Calculated properties

When the Ti$_2$Nb$_3$Mo$_4$ (21-33) surface (P-3m1) is calculated with r²SCAN, the work function is 3.77 eV.

We ran r²SCAN on a neutral vacant sulfur site (VS) in Tl$_2$CuNbS$_4$ (C2/c) and found that its change of the net moment by a vacancy is 0.00 μB.

When a copper interstitial defect (Cu$_{\mathrm{i}}$) in Zn$_2$SiO$_4$ (I-42d) is calculated with r2SCAN, against HSE06's band edges, the defect's deepest level, from the nearer band edge is 1.49 eV.

When RbPbPS4 (P212121) is calculated with r²SCAN, the density is 3.87 g/cm³, the energy above competing phases is -29 meV/atom and the cohesive energy is 3.51 eV/atom. Experimentally, RbPbPS4 (phase not stated) has a density of 4.053 g/cm³ (153 K, X-ray density, below the 182-184 K transition).

We ran r2SCAN+rVV10 on LaSc$_2$Te$_4$ (Cmcm) and found that its net moment is 0.00 μB/atom.

When the (001) surface of CaCu9Si2 (I41/amd) is calculated with r²SCAN, the surface energy is 1.48 J/m2.

When Lu$_2$ZrO$_5$ (P-1) (face: (0 1 -3)) is calculated with r²SCAN, the mean surface energy of the equilibrium shape is 1.098 J/m², the share of the equilibrium shape on its main form of face is 30 %, the flatness of the equilibrium shape is 1.1, the elongation of the equilibrium shape is 1.08, the sphericity of the equilibrium shape is 0.85 and the formation energy of a 5 nm particle is -3.691 eV per atom.

We ran r2SCAN+U on ZnMnFe$_4$O$_8$ (F-43m) and found that its bulk modulus is 178 GPa.

When MnFe$_5$Al$_6$ (Cmmm) (spin polarization neglected) is calculated with r²SCAN, the volume is 11.6 Å³/atom.

We ran r²SCAN on the (001) surface of NiIrGe2 (Pmn21) (no spin) and found that its surface energy is 1.71 J/m2.

When LaCoGe$_2$ (Cmcm) is calculated with r²SCAN, the energy of formation is -0.66 eV/atom.

We ran PBEsol ΔSCF, scaled to measurement on Ca$_4$ZnO$_5$ (I4) and found that its estimated energy of Ce³⁺'s lowest 4f-5d absorption is 2.55 eV.

We ran r²SCAN on the CoNi$_3$Ge$_4$ (10-1) surface (Pm) and found that its surface energy is 1.60 J/m2.

We ran r²SCAN on NiAs-type AlP (P63/mmc) and found that its energy of formation is -0.44 eV/atom. As measured, AlP (F-43m) has a formation enthalpy of -39.8 kcal/mol (298 K).

We ran the study of a defect (r2SCAN, against HSE06's band edges, with one trapped carrier's self-interaction removed) on an aluminum interstitial defect (Al$_{\mathrm{i}}$) in Bi$_3$Ga$_5$O$_{12}$ (Ia-3d) and found that its defect's formation energy in mid-gap, under the growth that favours it is 4.23 eV and its interstitial's formation energy in mid-gap, from its element is -0.96 eV.

We ran r²SCAN on the (20-1) surface of Y2PtGe (P21/m) and found that its work function is 3.32 eV.